MgP4O6Cl10 (P-1): calculated and measured properties

Volume: calculated: r2SCAN+rVV10 22.22 Å³/atom | lab: 23.18 Å³/atom (diffraction)
Density: calculated: r2SCAN+rVV10 2.13 g/cm³ | lab: 2.04 g/cm³ (single crystal, X-ray density, X-ray diffraction)